DFT results

Within G0W0 from r²SCAN, GeSi2O6 (I-42d) (start: r²SCAN) is found to have a smallest direct quasiparticle gap from G0W0 on top of r2SCAN of 9.08 eV and an offset of the smallest direct gap above the band gap in G0W0 starting from r2SCAN of 0.00 eV.
Within r²SCAN+U+rVV10, Zn3MnO4 (R3m) is found to have a magnetization M of 0.00 μB/atom.
Within r2SCAN, BiNiSe (P213) is found to have a calculated bandgap energy of 0.00 eV.
Within HSE06, BaCaB4O8 (C2) is found to have a calculated bandgap energy of 6.52 eV.
Within PBE, Pt5Sn (P-3m1) is found to have a G-modulus of 52 GPa and a modulus of elasticity of 144 GPa.
Within r²SCAN+U, La2NiMnO6 (Fm-3m) is found to have a calculated smallest direct gap of 2.44 eV.
In2BrCl (Amm2) was studied in r²SCAN+rVV10, where its calculated bandgap energy equals 1.05 eV.
LuCd2Al (Fm-3m) was studied in r2SCAN, where its calculated bandgap energy equals 0.00 eV.
RbAuTe (Cmcm) was studied in HSE06, where its calculated smallest direct gap equals 2.85 eV.
Gd2CdS4 (I-42d) was studied in PBE, where its formation energy per atom equals -1.63 eV atom⁻¹.
Sn5Sb2Te8 (I4/mmm) was studied in r²SCAN+rVV10, where its magnetization M equals 0.00 μB/atom.
Within r2SCAN, Mg2OsH6 (Fm-3m) is found to have an energy required to liberate one H2 molecule of 1.09 eV per molecule and a first-stage gravimetric H2 release capacity of 0.82 %.
Within r²SCAN+U, Ba3BiMnF5 (P4/nmm) is found to have a magnetization M of 0.00 μB/atom.
Gd2GeBr2 (P-3m1) was studied in r²SCAN+rVV10, where its average volume per atom equals 29.5 Å3/atom.
Co2TiGe (Fm-3m) was studied in r2SCAN, where its magnetovolume expansion equals 2.10 % and its magnetic deformation proxy equals 0.40 %.
Within LAK, MgP4 (P41212) is found to have a magnetization M of 0.00 μB/atom.
beta-tin Si (I41/amd) was studied in r2SCAN, where its average volume per atom equals 15.2 Å3/atom. Measurements on Si (Fd-3m) find a volume of 20.02 Å³/atom (298 K, diffraction).
CeFe2B2C (I4/mmm) was studied in r2SCAN, where its crystal density equals 6.80 g/cm³, its formation energy ΔEcp relative to the most competing phases equals 62 meV atom⁻¹, its cohesive energy equals 5.89 eV atom⁻¹ and its N(EF) equals 0.53 per eV per atom.
LuBiF6 (P21/m) was studied in r2SCAN, where its crystal density equals 8.04 g/cm³, its formation energy ΔEcp relative to the most competing phases equals 6 meV atom⁻¹ and its cohesive energy equals 4.98 eV atom⁻¹.
CuO (Cccm) was studied in PBEsol, where its average volume per atom equals 9.7 Å3/atom. As measured, CuO (C2/c) has a volume of 10.13 Å³/atom (diffraction).
Within r2SCAN, KSc(CO3)2 (R-3m) is found to have a formation energy per atom of -2.26 eV atom⁻¹.
Within r2SCAN, RaCdSnTe4 (I-4) is found to have a magnetization M of 0.00 μB/atom.
Within PBE, K2ZrF6 (P-3m1) is found to have a crystal density of 3.06 g/cm³, a formation energy ΔEcp relative to the most competing phases of 11 meV atom⁻¹ and a cohesive energy of 5.05 eV atom⁻¹. In the lab, K2ZrF6 (monoclinic, C2/c) shows a density of 3.58 g/cm³.
Within r²SCAN's bands with HSE06's correction to the gap (with spin-orbit coupling), SrCaGe (Pnma) (temperature: 900, doping: 20) is found to have a calculated CBM − VBM energy difference with spin-orbit interaction (negative for overlap) of 0.85 eV.
Within HSE06, Ge2RuI6 (C2/m) is found to have a calculated bandgap energy of 1.26 eV.
Rb2LaClF4 (P4/mmm) was studied in DD-r²SCANH with spin-orbit coupling, where its calculated bandgap energy equals 9.05 eV.
molysite (FeCl3) (R-3) was studied in r²SCAN+rVV10, where its crystal density equals 2.95 g/cm³, its formation energy ΔEcp relative to the most competing phases equals -84 meV atom⁻¹ and its cohesive energy equals 3.37 eV atom⁻¹. Experiment gives it a density of 2.898 g/cm³ (298 K) and a cohesive energy of 3.05 eV per atom (heats of formation).
Within r2SCAN, GdCu2O4 (C2/c) (metal: Li, role: cathode) is found to have an average discharge voltage to a 1.5 V cutoff vs. Li metal of 2.22 V, a specific capacity Q for Li at potentials ≥ 1.5 V of 385 mAh/g and a ΔV/V0 after Li uptake to a lower cutoff of 1.5 V of 57 %.
A (211) slab of body-centered cubic Mo was studied in r2SCAN, where its surface formation energy equals 3.13 J/m^2. As measured, Mo (bcc, Im-3m) has a mean surface energy of 2.2 J/m².
LiLa2Zn2 (P4/mbm) was studied in r2SCAN, where its formation energy per atom equals -0.20 eV atom⁻¹.
Within r²SCAN+rVV10, (H3O)Br·H2O (P-1) is found to have an average volume per atom of 10.6 Å3/atom.
Within r2SCAN, KNi5SiAs2 (P4/mmm) is found to have a magnetization M of 0.00 μB/atom.